First-principles data

| formula | symmetry | system | method | remark | result | lab value |
|---|---|---|---|---|---|---|
| L12 trinickel aluminide | - | - | r2SCAN | - | lattice parameter a 3.526 Å; calculated density 7.691 g cm⁻³; nearest-neighbor distance averaged over all atoms 2.493 Å | a = 3.568 Å, density = 7.5 g/cm³ |
| TaNbMo8 | Cmmm | - | r2SCAN | - | lattice parameter a 4.491 Å; cell parameter along the b axis 15.94 Å; unit-cell parameter c 4.492 Å; calculated density 10.76 g cm⁻³; nearest-neighbor distance averaged over all atoms 2.730 Å; shortest Nb–neighbor distance in the first coordination shell 2.786 Å | - |
| Ca2HgGe | Fm-3m | - | r2SCAN | - | lattice parameter a 7.388 Å; calculated density 5.821 g cm⁻³; nearest-neighbor distance averaged over all atoms 3.199 Å | - |
| InAl2PAs2 | P3m1 | - | r2SCAN | - | lattice parameter a 4.060 Å; unit-cell parameter c 9.986 Å; calculated density 4.072 g cm⁻³; nearest-neighbor distance averaged over all atoms 2.444 Å; shortest In–neighbor distance in the first coordination shell 2.565 Å; d_max from In to its first coordination shell 2.632 Å | - |
| BiInS3 | P21/m | +0.8% biaxial strain in the (010) plane | r2SCAN | - | lattice parameter a 6.659 Å; cell parameter along the b axis 3.883 Å; calculated density 5.334 g cm⁻³; nearest-neighbor distance averaged over all atoms 2.647 Å; shortest In–neighbor distance in the first coordination shell 2.618 Å; d_max from In to its first coordination shell 2.697 Å | - |
| TaWGe2Si2 | C2/m | - | r2SCAN | - | lattice parameter a 8.780 Å; cell parameter along the b axis 3.299 Å; unit-cell parameter c 6.591 Å; calculated density 10.63 g cm⁻³; nearest-neighbor distance averaged over all atoms 2.681 Å; β angle of the conventional unit cell 112.1 degrees | - |
| Bi5SbWO12 | P1 | (010)-plane biaxial strain: +3% | r2SCAN | - | lattice parameter a 6.952 Å; cell parameter along the b axis 6.700 Å; unit-cell parameter c 7.087 Å; calculated density 8.335 g cm⁻³; nearest-neighbor distance averaged over all atoms 2.029 Å; shortest Bi–neighbor distance in the first coordination shell 2.108 Å | - |
| Sr6Ag3AlSn2 | C2 | -1% uniaxial strain parallel to [001] | PBEsol | - | lattice parameter a 10.63 Å; cell parameter along the b axis 12.17 Å; unit-cell parameter c 6.435 Å; calculated density 4.868 g cm⁻³; nearest-neighbor distance averaged over all atoms 3.043 Å; shortest Ag–neighbor distance in the first coordination shell 2.712 Å | - |
| Cs2KZrOF5 | I4mm | - | HSE06 | - | lattice parameter a 6.609 Å; unit-cell parameter c 9.427 Å; calculated density 4.091 g cm⁻³; nearest-neighbor distance averaged over all atoms 2.331 Å | - |
| Ba2AuIn3 | Cm | at 2 GPa | r2SCAN | - | lattice parameter a 11.65 Å; cell parameter along the b axis 5.030 Å; calculated density 7.612 g cm⁻³; nearest-neighbor distance averaged over all atoms 3.083 Å; shortest Au–neighbor distance in the first coordination shell 2.884 Å; (V − V0)/V0 -4.725 % | - |
| LiScPb2O6 | R3 | -0.8% uniaxial strain along [11-20] | r2SCAN | - | lattice parameter a 5.463 Å; unit-cell parameter c 14.61 Å; calculated density 7.459 g cm⁻³; nearest-neighbor distance averaged over all atoms 2.079 Å; shortest Li–neighbor distance in the first coordination shell 2.071 Å; d_max from Li to its first coordination shell 2.374 Å | - |
| Sc4Bi2AsTe | Cmmm | - | PBEsol | - | lattice parameter a 8.216 Å; cell parameter along the b axis 11.57 Å; unit-cell parameter c 4.069 Å; calculated density 6.871 g cm⁻³; nearest-neighbor distance averaged over all atoms 2.822 Å | - |
| Ti4C2SbP | P-6m2 | - | r2SCAN | - | lattice parameter a 3.208 Å; unit-cell parameter c 12.33 Å; calculated density 5.566 g cm⁻³; nearest-neighbor distance averaged over all atoms 2.296 Å | - |
| yttrium oxyselenide | P-3m1 | -1% uniaxial strain parallel to [11-20] | r2SCAN | - | lattice parameter a 3.832 Å; unit-cell parameter c 6.822 Å; calculated density 5.564 g cm⁻³; nearest-neighbor distance averaged over all atoms 2.412 Å; shortest Y–neighbor distance in the first coordination shell 2.274 Å; d_max from Y to its first coordination shell 2.285 Å | - |
| Sc2GaAlN4 | P4/mmm | at 5 GPa | HSE06 | - | lattice parameter a 3.047 Å; unit-cell parameter c 8.646 Å; calculated density 5.020 g cm⁻³; nearest-neighbor distance averaged over all atoms 2.124 Å; shortest N–neighbor distance in the first coordination shell 2.093 Å; d_max from N to its first coordination shell 2.230 Å | - |
| TiTaC2 | P-3m1 | - | r2SCAN | - | lattice parameter a 3.115 Å; unit-cell parameter c 15.21 Å; calculated density 9.850 g cm⁻³; nearest-neighbor distance averaged over all atoms 2.193 Å | - |
| Mg2Hg2Se3Te | P3m1 | - | r2SCAN | - | lattice parameter a 4.383 Å; unit-cell parameter c 14.24 Å; calculated density 5.707 g cm⁻³; nearest-neighbor distance averaged over all atoms 2.636 Å; shortest Se–neighbor distance in the first coordination shell 2.572 Å; d_max from Se to its first coordination shell 2.687 Å | - |
| FeCoAl2 | Fm-3m | - | r2SCAN | - | lattice parameter a 5.661 Å; calculated density 6.176 g cm⁻³; nearest-neighbor distance averaged over all atoms 2.451 Å; shortest Fe–neighbor distance in the first coordination shell 2.451 Å; d_max from Fe to its first coordination shell 2.451 Å | - |
| Ba2Ga3Si | P6/mmm | (11-20)-plane biaxial strain: -3% | r2SCAN | doubtful: two programs disagree under PBEsol | lattice parameter a 8.499 Å | - |
| LiNbO3-type zinc metatitanate | - | (0001)-plane biaxial strain: -1.5% | r2SCAN | - | lattice parameter a 5.007 Å; unit-cell parameter c 13.94 Å; calculated density 5.307 g cm⁻³; nearest-neighbor distance averaged over all atoms 1.878 Å; shortest Ti–neighbor distance in the first coordination shell 1.850 Å; d_max from Ti to its first coordination shell 1.850 Å | unstrained ZnTiO3 (R3c): a = 5.095, c = 13.718 Å (powder X-ray diffraction); unstrained ZnTiO3 (R-3): density = 5.16 g/cm³ |
| Ti2Mo2Ru | I4/mmm | - | r2SCAN | - | lattice parameter a 3.109 Å; unit-cell parameter c 15.69 Å; calculated density 8.511 g cm⁻³; nearest-neighbor distance averaged over all atoms 2.660 Å | - |
| Sr2Mn2OTe2F2 | I4/mmm | - | HSE06 | - | lattice parameter a 4.228 Å; unit-cell parameter c 20.56 Å; calculated density 5.370 g cm⁻³; nearest-neighbor distance averaged over all atoms 2.485 Å; shortest O–neighbor distance in the first coordination shell 2.114 Å; d_max from O to its first coordination shell 2.114 Å | - |
| ScPt2Cd | Fmmm | - | r2SCAN | - | lattice parameter a 5.952 Å; cell parameter along the b axis 5.953 Å; unit-cell parameter c 7.666 Å; calculated density 13.39 g cm⁻³; nearest-neighbor distance averaged over all atoms 2.846 Å; mean Cd–neighbor distance (12 nearest neighbors) 2.890 Å | - |
| BaMgAsBr | P4/nmm | (110)-plane biaxial strain: -2% | r2SCAN | - | lattice parameter a 4.748 Å; unit-cell parameter c 10.17 Å; calculated density 4.585 g cm⁻³; nearest-neighbor distance averaged over all atoms 2.946 Å; shortest Br–neighbor distance in the first coordination shell 3.167 Å; d_max from Br to its first coordination shell 3.410 Å | - |